La4Pt3Au (Pmm2) by PBEsol -> volume 24.9 Å³/atom
Pd3Si4 (C2/m), +2% biaxial strain in the (001) plane by r2SCAN -> volume 16.1 Å³/atom
D019 Fe3Ge (P63/mmc), +1.2% uniaxial strain along [0001] by PBEsol -> volume 11.7 Å³/atom [measured: unstrained Fe3Ge (P63/mmc): volume = 12.21 Å³/atom (diffraction)]
VCoNi2Si8 (R-3m), at 6 GPa by HSE06 -> volume 12.8 Å³/atom